Bi2GeS2Te2 (Pmm2), under an applied pressure of 0.5 GPa / r²SCAN+D3(BJ) / volume: 29.6 Å³/atom
CaNi2AlIn (I-4m2) / BEEF-vdW / calculated bandgap: 0.00 eV
MgHg2SSe2 (P3m1) / GGA-PBEsol / ΔEf: -0.46 eV atom⁻¹
Ge2Si2TaW (C2/m), under an applied pressure of 2.5 GPa / r2SCAN meta-GGA / near-Fermi-level density of states (DOS, window half-width ≈ 0.2 eV): 0.217 states/eV per atom
Hf2VAl (P4/mmm) / SevenNet-l3i5 (machine-learned potential) / B0: 131 GPa
AgAl3Co3Cu (P4mm) / r2SCAN meta-GGA / density: 6.814 g/cm³ / average nearest-neighbor distance ⟨dNN⟩: 2.518 Å / a-axis length: 3.039 Å / c: 11.33 Å / mean distance d_avg of the 14 nearest atoms from the Ag site: 2.894 Å
C15 Co2Nb / GGA-PBEsol / volume: 12.3 Å³/atom; vs measured: volume 12.95 Å³/atom (diffraction)
Cs2BaCd2Te4 (C2/m) / r2SCAN meta-GGA / calculated bandgap: 1.86 eV